{"formula": "monoclinic HfGeSi₄N₈", "sg": "#6", "case": "under biaxial strain of +2.4% in the (001) plane", "xc": "DFT (PBE)", "CBM effective mass [m0]": 0.76}
{"formula": "Mo6CoCu", "sg": "Pm-3", "xc": "EAM (force field)", "remark": "without LO-TO splitting", "maximum zone-center phonon frequency (no LO-TO splitting) [cm⁻¹]": 353}
{"formula": "tetragonal Mn₂Fe₃CoNi₄", "sg": "#99", "xc": "DFT (PBE)", "density of states within about 0.2 eV of the Fermi energy [states/eV per atom]": 1.129, "degree of spin polarisation around E_F [%]": 21.37, "largest atomic spin magnetic moment [μB]": 2.625}
{"formula": "rhombohedral BaEu₂WO₆", "sg": "#148", "xc": "PBE+U", "largest atomic spin magnetic moment [μB]": 6.720}
{"formula": "orthorhombic Ga₂AlAs₃", "sg": "#44", "case": "ε_[010] = -0.8%, uniaxial", "xc": "vdW-DF-C09", "theoretical E_g^dir [eV]": 0.914}
{"formula": "hexagonal GaBNP", "sg": "#187", "case": "ε_[11-20] = +1.6%, uniaxial", "xc": "HSE06@PBE", "theoretical E_g^dir [eV]": 0.924}
{"formula": "3C-silicon carbide", "xc": "DFT (PBEsol)", "cell volume per atom [A^3/atom]": 10.3, "measured": "volume 10.35 Å³/atom (diffraction)"}
{"formula": "Mo3ReS5Se3", "sg": "P3m1", "case": "+1% uniaxial strain along [1-100]", "xc": "PBE+D3(BJ)", "cell parameter a [Å]": 3.233, "unit-cell parameter c [Å]": 24.40, "theoretical density [g/cm3]": 6.595, "mean NN distance [Å]": 2.440, "shortest Mo–neighbor distance in the first coordination shell [Å]": 2.405, "distance from Mo to its farthest first-shell neighbor [Å]": 2.530}
{"formula": "NdAu2Ge2", "sg": "I4/mmm", "xc": "rSCAN", "formation energy from the elements [eV per atom]": -0.58}
{"formula": "monoclinic Mg₃MnSi₂O₈", "sg": "#14", "xc": "PBE+U", "cell parameter a [Å]": 4.854, "lattice parameter b [Å]": 10.37, "unit-cell parameter c [Å]": 7.774, "lattice angle β of the conventional cell [°]": 128.2}
{"formula": "monoclinic MgCdW₂O₈", "sg": "#3", "xc": "r2SCAN meta-GGA", "cell volume per atom [A^3/atom]": 11.8}
{"formula": "GeS2", "sg": "P42/nmc", "xc": "optB86b-vdW", "remark": "doubtful: it includes the strain energy of another functional's geometry", "formation energy from the elements [eV per atom]": -0.43, "measured": "GeS2 (phase not stated): formation enthalpy -125.4 kJ/mol, or -0.4332 eV/atom (298 K)"}
{"formula": "monoclinic MnVSb₂Br₂", "sg": "#6", "xc": "SevenNet-0 (machine-learned potential)", "remark": "doubtful: it relaxed to a cell whose proportions differ from the given one's by over 8%; without LO-TO splitting", "maximum zone-center phonon frequency (no LO-TO splitting) [cm⁻¹]": 244}
{"formula": "tetragonal K₂Na₃I₅", "sg": "#139", "xc": "r2SCAN meta-GGA", "lowest zone-centre optic mode frequency (negative when imaginary) [cm⁻¹]": 22.54, "one-third of the trace of the high-frequency dielectric tensor": 2.954, "direction-averaged n(0)": 1.719, "birefringence n_∥ − n_⊥ relative to the optic axis": -0.004}
{"formula": "BiScSeTe2", "case": "sheet, +1.2% uniaxial strain along a shortest lattice vector", "xc": "r2SCAN meta-GGA", "electron affinity χ [eV]": 4.66}
{"formula": "CdGeS2", "sg": "I4/mcm", "case": "+3.6% biaxial strain in the (001) plane, other dimensions held", "xc": "rev-vdW-DF2", "mean NN distance [Å]": 2.446, "shortest Ge–neighbor distance in the first coordination shell [Å]": 2.283, "distance from Ge to its farthest first-shell neighbor [Å]": 2.283}